Simulation summary

LDA gives WReSe4 in P-6m2 a volume of 19.5 Å³/atom.

PET-OMat-S (machine-learned potential) gives GaVC2 in P63mc a volume of 12.3 Å³/atom.

GGA-PBEsol gives nickel orthotellurate in R3 a volume of 10.2 Å³/atom. As measured, Ni3TeO6 (R3) has a volume of 10.34 Å³/atom (diffraction).

rVV10 gives PbCdSeTe in R3m a density of 5.976 g/cm³, a mean distance to the nearest neighbour of 2.844 Å, a lattice constant a of 4.557 Å, a lattice constant c of 24.39 Å and a mean distance from the Cd site to its 4 nearest neighbours of 2.845 Å.

GGA-PBEsol gives Ge2SiN4 in Cc (biaxially strained by -1.5% in the (001) plane, cell otherwise fixed) a mean distance to the nearest neighbour of 1.775 Å, a shortest distance from Si to its first shell of neighbours of 1.733 Å and a longest distance from Si to its first shell of neighbours of 1.765 Å.

r²SCAN gives 2H delafossite copper aluminum oxide (biaxially strained by -2.4% in the (0001) plane) (remark: without LO-TO splitting) a highest zone-center phonon frequency of 894 cm-1. As measured, unstrained CuAlO2 (delafossite, R-3m) has a highest zone-centre phonon of 767 cm⁻¹ (powder, Raman spectroscopy).

r²SCAN predicts that Sr2HfTiO6 in Amm2 (remark: doubtful: it includes the strain energy of another functional's geometry) has a formation energy of -3.58 eV/atom.

MS2 predicts that CsMn2P2 in I4/mmm (remark: doubtful: it includes the strain energy of another functional's geometry) has a formation energy of -0.45 eV/atom.

GGA-PBE predicts that MgCoO2 in P3m1 (keeping the MgMnO2 lattice) has a shear modulus (Hill average) of 42.97 GPa, a Young's modulus (Hill average) of 111.4 GPa, an elastic constant C11 of 156.9 GPa, an elastic constant C12 of 67.31 GPa, an elastic constant C13 of 54.13 GPa and an elastic constant C33 of 154.7 GPa.

PET-OMat-S+D3(BJ) (machine-learned potential) gives copper zinc germanium selenide in I-4 (biaxially strained by -0.75% in the (001) plane) an energy relative to the unstrained cell of 0.557 meV/atom and a mean in-plane stress, positive in tension of -0.553 GPa.

GGA-PBEsol gives RuCoSi4 in P4/mmm a density of states within about 0.2 eV of the Fermi level of 0.410 states/eV per atom.

PET-OMat-S (machine-learned potential) predicts that TaNb3As2N2 in Pmm2 has a bulk modulus of 219 GPa.

GGA-PBEsol gives NiAg in R-3m a volume of 13.6 Å³/atom.

GGA-PBEsol gives TaNiGe2Si2 in C2 (external pressure of 5 GPa) a volume of 14.1 Å³/atom.

GGA-PBE predicts that scandium tantalate in Cmc21 (remark: doubtful) has a hole mass (harmonic mean over directions) of 1.437 m_e.

PET-OMat-S (machine-learned potential) predicts that Nb2TaVO8 in Cmm2 (remark: not the ground state) has a bulk modulus of 180 GPa.